DFT results

## ordered AlP₀.₄As₀.₆ (R3m, #160), (0001) plane strained biaxially by -1%
PBE results
lattice parameter a: 3.948 Å
cell length c: 49.10 Å
theoretical density: 3.170 g/cm^3
average nearest-neighbor distance: 2.412 Å
distance from arsenic to the closest atom in its first coordination shell: 2.442 Å
longest As–X distance (X = first-shell neighbor): 2.477 Å

## SnZrPb₂O₆ (Amm2, #38), (100) plane strained biaxially by -1%
PBE0@PBE results
calculated band-gap energy: 4.5 eV

## WC-type CrC (P-6m2, #187)
PBE results
density of states within about 0.2 eV of the Fermi energy: 0.336 states/eV per atom
average band velocity magnitude at EF: 3.539 10⁵ m/s

## Zr₂LaNaO₆ (Fm-3m, #225)
revTPSS results
remark: doubtful: it includes the strain energy of another functional's geometry
ΔE relative to P4/mmm: 99.30 meV per atom

## SnGeSi4O12 (C2), -2% biaxial strain in the (001) plane
PBE results
longest Si–X distance (X = first-shell neighbor): 1.642 Å
out-of-plane strain ε⊥ for the (001) orientation: 0.343 %

## monoclinic VAg₃O₄, (001) biaxial strain, ε∥ = +3%, ε⊥ = 0
PBEsol results
average electron effective mass: 1.69 m₀

## gamma-AlTi, pressure: 3 GPa
MEAM (force field) results
mean atomic volume: 16 Å³/atom

## InSe, sheet
r²SCAN results
electron affinity: 4.2 eV

## ZnSnCd₂O₄ (Amm2, #38), pressure: 2 GPa
PBE+D3(BJ) results
theoretical density: 7.240 g/cm^3
average nearest-neighbor distance: 2.149 Å
distance from oxygen to the closest atom in its first coordination shell: 2.028 Å

## AgCsO (I4/mmm, #139)
HSE06@PBE results
calculated band-gap energy: 2.9 eV

## BiTaK₂O₆ (P4/mmm, #123)
r²SCAN results
heat of formation: -2.1 eV atom⁻¹

## LaYAl2O6 (I-42m)
PBEsol results
heat of formation: -3.4 eV atom⁻¹

## ScSi₂TaO₈ (I-4m2, #119)
PBEsol results
remark: without LO-TO splitting
highest optical phonon frequency at Γ: 1031 cm^-1

## NiWO4 (P2/c), -2.4% uniaxial strain along [100]
PBE results
average electron effective mass: 0.90 m₀

## In3Ga3N4As2 (P3m1), -0.5% biaxial strain in the (10-10) plane
PET-OMAD-S (machine-learned potential) results
elastic strain energy: 0.449 meV per atom
average in-plane stress (σxx + σyy)/2 (tensile > 0): -0.852 GPa

## SnTiCa₂O₆ (Amm2, #38)
rigid-ion Morse (force field) results
remark: doubtful; without LO-TO splitting
highest optical phonon frequency at Γ: 836 cm^-1

## LaKTe₂ (R-3m, #166)
PBEsol+D3 results
remark: doubtful: it includes the strain energy of another functional's geometry
heat of formation: -1.4 eV atom⁻¹

## MoHfTiSi₆ (P2, #3)
r²SCAN results
mean atomic volume: 14 Å³/atom

## HgTiO3 (R-3c), -2% uniaxial strain along [1-100]
PBEsol results
average electron effective mass: 0.42 m₀

## Mn₃VCu₄O₈ (C2/m, #12)
PBE+U results
mean atomic volume: 11 Å³/atom

## Al₆P₅As (P3m1, #156), pressure: 1 GPa
HSE06@PBE results
calculated smallest valence-to-conduction band gap at the same k-point: 3.014 eV

## 4H-ZnSe, (0001) plane strained biaxially by +1.2%
GLLB-SC results
calculated smallest valence-to-conduction band gap at the same k-point: 2.268 eV
measured: unstrained ZnSe (sphalerite, F-43m): band gap 2.58 eV (at Γ)

## cubic ThO₂, (001) plane strained biaxially by +2%
r2SCAN+D3(BJ)-ATM results
min. optical phonon freq. at Γ (imag. as negative): 248.3 cm^-1
average electronic part of the relative permittivity: 4.504
directionally averaged long-wavelength refractive index: 2.122
ne − no: -0.033
measured: unstrained ThO2 (Fm-3m): electronic permittivity 4.3 (square of refractive index above lattice frequencies); unstrained ThO2 (thorianite, Fm-3m): refractive index 2.2 (at 589 nm)

## PbSb₂S₂Te₂ (R-3m, #166)
LDA results
mean atomic volume: 28 Å³/atom

## Sn₂ZrGeSi₂N₈ (Pm, #6), [001] axis strained uniaxially by -4.5%
MACE-MPA-0 (machine-learned potential) results
mean atomic volume: 14 Å³/atom

## Mo₂SbS₂ (P2₁/m, #11), [001] axis strained uniaxially by -2%
PBE results
longest Mo–X distance (X = first-shell neighbor): 2.881 Å
strain averaged over the two transverse directions: 0.506 %

## Ga4AlP5 (I-4m2)
rSCAN results
remark: doubtful: it includes the strain energy of another functional's geometry
heat of formation: -0.6 eV atom⁻¹

## MoTa₂HfC₄ (R3m, #160)
r²SCAN results
density of states within about 0.2 eV of the Fermi energy: 0.310 states/eV per atom

## Ga₂InScO₆ (P-3m1, #164), (10-10) biaxial strain, ε∥ = -3%, ε⊥ = 0
MACE-MPA-0+D3(BJ) (machine-learned potential) results
elastic strain energy: 26.80 meV per atom
average in-plane stress (σxx + σyy)/2 (tensile > 0): -13.35 GPa

## B₄N₃As (P-6m2, #187)
PBE+D3(BJ) results
theoretical density: 2.912 g/cm^3
average nearest-neighbor distance: 1.621 Å
lattice parameter a: 2.807 Å
cell length c: 13.38 Å
average of the 3 shortest interatomic distances from the As site: 1.621 Å

## CuAl2-type NiZr₂, [100] axis strained uniaxially by -4.5%
PBE results
mean atomic volume: 18 Å³/atom
measured: unstrained NiZr2 (I4/mcm): volume 18.32 Å³/atom (diffraction)

## zinc-blende ZrC
PBE results
calculated smallest valence-to-conduction band gap at the same k-point: 0.535 eV